DFT-PBEsol predicts that Ga1 La2 Si3 (space group C2) has a volume per atom of 21.3 Å³ per atom.
DFT-PBEsol predicts that Cd2 Te3 Zn1 (space group Cmc2_1) (remark: without LO-TO splitting) has a highest Γ-point phonon frequency of 183 1/cm.
DFT-PBEsol gives Hg1 Pb1 Sn2 Te4 (space group P2/m) a bulk modulus of 47 GPa.
DFT-PBEsol predicts that O4 Sn1 Zr1 (space group C2/c) has a lowest q = 0 optical phonon frequency ν_opt (minus sign if imaginary) of 132.6 1/cm, a directionally averaged lattice thermal conductivity κL at room temperature of 6.184 W m-1 K-1 and a directionally averaged lattice thermal conductivity at room temperature without isotope scattering of 6.230 W m-1 K-1.
vdW-DF2 predicts that Br2 Cl4 Cs2 Ti1 (space group C2/m) (remark: without LO-TO splitting) has a highest Γ-point phonon frequency of 291 1/cm.
MACE-MPA-0 (machine-learned potential) predicts that ZnAlGaO4 (space group Imma) has a ΔHf of -2.35 eV/atom.
DFT-r2SCAN gives Bi1 Li1 Sr1 (space group P-6m2) a ΔHf of -0.90 eV/atom.
DFT-PBEsol gives Ag3 F1 Se1 (space group R3) (cell parameters taken from Ag3SF) a lowest q = 0 optical phonon frequency ν_opt (minus sign if imaginary) of 61.17 1/cm.
DFT-r2SCAN predicts that Cd2 In1 Li1 Te4 (space group I-42m) has an electron band mass of 0.16 m0.
PET-OMat-S+D3(BJ) (machine-learned potential) predicts that Ag1 P1 Sn1 (space group R3m) has a modulus of rigidity (Hill average) of 12.35 GPa, a Young's modulus (Voigt–Reuss–Hill average) of 34.03 GPa, a single-crystal elastic constant C11 of 62.95 GPa, a single-crystal elastic constant C12 of 20.50 GPa, a single-crystal elastic constant C13 of 27.74 GPa and a single-crystal elastic constant C33 of 193.3 GPa.
DFT-r2SCAN gives LuScSe2BrCl (space group Pmm2) an electron band mass of 1.48 m0.
DFT-PBEsol gives Ag1 Co3 Nb1 Ni1 (space group R3m) ((0001) in-plane biaxial strain of -0.75%) a density of states within about 0.2 eV of the Fermi energy of 1.045 states/eV per atom, an electron spin polarization in an energy window around EF of -43.17 %, a largest on-site spin moment of 0.876 μ_B, a strain-induced change in total energy of 1.818 meV per atom and a ⟨σ∥⟩ (tension positive) of -3.414 GPa.
DFT-PBEsol gives magnesium telluride (MgTe) (space group F-43m) (under +2.25% shear between [001] and [110]) a static relative permittivity of 8.0. Experiment gives unstrained MgTe (β, wurtzite, P63mc) a static permittivity of 6.1.
HISS+SOC gives rock-salt gallium telluride (uniaxial strain ∥ [111]: -1%) (remark: without LO-TO splitting) a highest Γ-point phonon frequency of 65 1/cm. As measured, unstrained GaTe (monoclinic layered, C2/m) has a highest zone-centre phonon of 283 cm⁻¹ (single crystal, 300 K, micro-Raman).
PBEsol+DMFT gives MnAlSn (space group Pnma) (-0.8% biaxial strain in the (001) plane) a highest long-lived on-site d-electron moment in the paramagnetic (PM) phase of 0.397 μ_B and a largest instantaneous d-electron local moment of 1.921 μ_B.
PBEsol+D3(BJ) gives C3 Si5 (space group I-42m) (remark: doubtful: the gap is so narrow that the bands may be crossed or inverted) a calculated band gap of 0.12 eV.